Simulation summary

TiNi4Au (F-43m), at 10 GPa by r2SCAN meta-GGA -> unit cell dimension a 6.553 angstrom, density 11.32 g/cm³, average nearest-neighbor distance 2.450 angstrom
EuHCl (P4/nmm), +0.5% uniaxial strain along [110] by DFT (PBEsol) -> unit cell dimension a 3.922 angstrom, c lattice constant 6.775 angstrom, density 6.003 g/cm³, average nearest-neighbor distance 2.575 angstrom, shortest Eu–neighbor distance in the first coordination shell 2.391 angstrom, longest Eu–neighbour distance in the first coordination sphere 2.391 angstrom [expt.: unstrained EuHCl (P4/nmm): a = 4.07 Å (powder, Guinier X-ray diffraction)]
MoFeIr2 (P4/mmm) by r2SCAN meta-GGA -> unit cell dimension a 3.780 angstrom, c lattice constant 3.774 angstrom, density 16.51 g/cm³, average nearest-neighbor distance 2.671 angstrom, shortest Mo–neighbor distance in the first coordination shell 2.671 angstrom, longest Mo–neighbour distance in the first coordination sphere 2.673 angstrom
CsKMoOF5 (Imm2), biaxial ε∥ = -2%, (010) plane by HSE06 hybrid DFT -> unit cell dimension a 6.248 angstrom, lattice parameter b 6.406 angstrom, c lattice constant 9.075 angstrom, density 3.465 g/cm³, average nearest-neighbor distance 2.133 angstrom, shortest Cs–neighbor distance in the first coordination shell 3.120 angstrom